Calculated properties

When cubic SmCu3Fe4O12 [Im-3, #204] is calculated with r2SCAN+U, the E_f is -1.57 eV/atom.
We ran DFT-PBEsol on B2 OsAl and found that its E_f is -0.35 eV/atom. In experiments on OsAl (Pm-3m), the formation enthalpy is -77 kJ/mol (powder, direct synthesis calorimetry).